{"compound": "RbZnCrF6", "space_group": "P312", "method": "PBEsol", "volume [A^3/atom]": 16}
{"compound": "ZnS", "space_group": "P63mc", "system": "+1% biaxial strain in the (0001) plane", "method": "r2SCAN", "volume [A^3/atom]": 20, "experimental value": "unstrained ZnS (8-layer polytype, P63mc): volume 19.71 Å³/atom (diffraction)"}
{"compound": "orthorhombic TaMoNiGa5 intermetallic", "space_group": "#25", "method": "SevenNet-l3i5 (machine-learned potential)", "B0 [GPa]": 155}
{"compound": "rhombohedral Ga2Al5As4Bi3", "space_group": "#160", "method": "r2SCAN", "heat of formation [eV per atom]": -0.3}
{"compound": "monoclinic ordered In0.8Al0.2N", "space_group": "#8", "system": "(001) in-plane biaxial strain of -0.5%", "method": "PBEsol", "strain energy [meV/atom]": 0.505, "average in-plane stress (tensile positive) [GPa]": -1.026}
{"compound": "tetragonal MnRh2Ga4 intermetallic", "space_group": "#123", "method": "r2SCAN", "DOS near EF (about ±0.4 eV) [states/eV per atom]": 0.397, "largest atomic spin magnetic moment [Bohr magnetons]": 3.542}
{"compound": "Rh3IrAl4", "space_group": "P4/mmm", "system": "at 5 GPa", "method": "HSE12s", "volume [A^3/atom]": 13}
{"compound": "monoclinic Ru3CoCu6Al2 intermetallic", "space_group": "#8", "system": "under uniaxial strain of +4.5% in the [010] direction", "method": "PBEsol", "DOS near EF (about ±0.4 eV) [states/eV per atom]": 0.731, "spin polarization around the Fermi energy [%]": -20.43, "largest atomic spin magnetic moment [Bohr magnetons]": 1.579, "strain energy [meV/atom]": 6.807, "uniaxial stress (tension positive) [GPa]": 4.367}
{"compound": "trigonal Au3Ag4Cu2Sn3 intermetallic", "space_group": "#156", "method": "SG4", "DOS near EF (about ±0.4 eV) [states/eV per atom]": 0.349}
{"compound": "orthorhombic Pb3Mg2S3Se2", "space_group": "#44", "system": "under 4 GPa", "method": "MACE-MPA-0 (machine-learned potential)", "volume [A^3/atom]": 23}
{"compound": "tetragonal MgNi2B2 (magnesium nickel boride)", "space_group": "#139", "method": "r2SCAN", "volume [A^3/atom]": 10}
{"compound": "cubic Ba2UMnO6 (barium uranium manganese oxide)", "space_group": "#225", "method": "PBEsol+U+SOC", "magnetic moment per atom [μ_B/atom]": 0.5}
{"compound": "TeBr", "space_group": "C2/m", "system": "+1.12% shear strain between [010] and [100]", "method": "rev-vdW-DF2", "strain energy [meV/atom]": 0.177, "τ_shear [GPa]": 0.151}
{"compound": "tetragonal Pt5NiCu4 intermetallic", "space_group": "#123", "method": "PBEsol+DMFT", "maximum dynamically screened moment of a d shell in the paramagnetic state [Bohr magnetons]": 0.417, "largest instantaneous d-electron local moment [Bohr magnetons]": 1.063, "quasiparticle mass enhancement factor m*/mb": 1.251}
{"compound": "Mo2Re2S7Se", "space_group": "P3m1", "system": "at 2 GPa", "method": "r2SCAN+D3(BJ)", "lattice parameter along the a axis [Å]": 3.164, "length of lattice vector c [Å]": 24.04, "crystal density [g cm⁻³]": 6.913, "nearest-neighbor distance averaged over all atoms [Å]": 2.399}
{"compound": "rhombohedral Mg4Co2NiZn intermetallic", "space_group": "#166", "method": "SevenNet-l3i5 (machine-learned potential)", "arithmetic mean of the Voigt and Reuss shear moduli [GPa]": 20.41, "Young's modulus (Voigt–Reuss–Hill average) [GPa]": 56.09, "C11 [GPa]": 127.8, "C12 [GPa]": 58.70, "C13 [GPa]": 38.37, "C33 [GPa]": 141.1}
{"compound": "orthorhombic LuSc3In2F14 (lutetium scandium indium fluoride)", "space_group": "#44", "method": "optB88-vdW", "volume [A^3/atom]": 15}
{"compound": "DyInSe2", "space_group": "R-3m", "method": "MS0", "magnetic moment per atom [μ_B/atom]": 1.2}
{"compound": "CaCO3", "space_group": "R32", "method": "RS-DDH", "theoretical Eg [eV]": 8.8}
{"compound": "orthorhombic Y2Ga3 intermetallic", "space_group": "#63", "method": "PBEsol", "volume [A^3/atom]": 21}
{"compound": "tetragonal Mg2Hg2S3Te", "space_group": "#99", "method": "HSE06", "remark": "doubtful: it includes the strain energy of another functional's geometry", "heat of formation [eV per atom]": -0.7}
{"compound": "cubic Ag3TlTiS4 (silver thallium titanium sulfide)", "space_group": "#215", "method": "PBEsol", "lowest optical-branch frequency at the BZ center (negative for an imaginary mode) [cm-1]": 40.36, "ε∞ (isotropic average)": 6.652, "static refractive index n(0) averaged over directions": 2.579, "birefringence Δn (ne − no)": 0.000}
{"compound": "TaCu", "space_group": "Pm-3m", "method": "SG4", "remark": "doubtful", "average band velocity magnitude at EF [10⁵ m/s]": 3.426}
{"compound": "monoclinic ordered HgSe0.75S0.25", "space_group": "#9", "method": "MVS", "remark": "doubtful: the cells may differ in a second way, such as a distortion that only some of them made, so their differences needn't come from the stated change", "reflectance (589 nm) [%]": 24.71}